Computed values

Formula & Space group & Case & Theory & Remark & Result & measured \\
\hline
CdP2 & Pna21 & - & r2SCAN+D3(BJ) & doubtful: it includes the strain energy of another functional's geometry & ΔE$_f$ -0.2 eV/atom & - \\
δ′-NbN & P6$_3$/mmc & - & GGA-PBE & - & cell volume per atom 11 Å^3/atom & volume 10.55 Å³/atom (diffraction) \\
GeScSbTe$_4$ & I$\bar{4}$m2 & +1.5% uniaxial deformation along [001], cell otherwise fixed & GGA-PBE & - & mean nearest-neighbour distance 2.987 Å; minimum distance from Te to its nearest neighbors 2.951 Å; distance from Te to its farthest first-shell neighbor 3.085 Å & - \\
Ga$_2$B$_2$N$_3$P & Pmm2 & - & rev-vdW-DF2 & - & cell volume per atom 14 Å^3/atom & - \\
Ru$_4$Co & P$\bar{3}$m1 & - & PET-OMat-S (machine-learned potential) & - & minimum optical phonon frequency ω$_{min}$ at the Γ point (imaginary modes negative) 49.89 1/cm & - \\
Pr$_2$Mn$_3$Sb$_3$O$_{14}$ & C2/m & - & PBE+U & - & cell volume per atom 13 Å^3/atom & - \\
RuCo3Si8 & C2/m & at 20 GPa & GGA-PBE & - & calculated VBM–CBM gap 0.0 eV & - \\
L12 PdCo$_3$ & - & - & MACE-MPA-0 (machine-learned potential) & without LO-TO splitting & maximum zone-center phonon frequency (no LO-TO splitting) 211 1/cm & - \\
oP10-FeB$_4$ & - & - & r2SCAN+rVV10 & - & average DOS within approximately ±0.4 eV of the Fermi level 0.337 states/eV per atom & - \\
HfNb5N6 & C2/m & +0.75% uniaxial strain along [100] & GGA-PBE & - & distance from Hf to its farthest first-shell neighbor 2.234 Å; ⟨ε$_⊥$⟩ -0.249 % & - \\
TiNi$_2$Al$_3$ & P$\bar{3}$m1 & - & GGA-PBE & - & ΔE$_f$ -0.3 eV/atom & - \\
Pb$_3$Si & P3m1 & - & GGA-PBE & - & average DOS within approximately ±0.2 eV of the Fermi level 0.451 states/eV per atom & - \\
cubic PbTiO$_3$ & - & initialized in Pm-3m symmetry & GGA-PBE & - & calculated E$_g$ (direct) 1.667 eV & - \\
V$_3$Fe$_3$Co$_2$ & P$\bar{4}$m2 & -0.5% biaxial strain parallel to (001) & LDA & - & cell volume per atom 11 Å^3/atom & - \\
Sn2SSe3 & P-3m1 & - & HSE06@PBE & doubtful: the k-points may have missed a band edge, or a crossing of bands & calculated VBM–CBM gap 1.3 eV & - \\
Al$_2$AsSb & R3m & -0.75% biaxial strain parallel to (0001) & PBE+D3(BJ) & - & cell volume per atom 26 Å^3/atom & - \\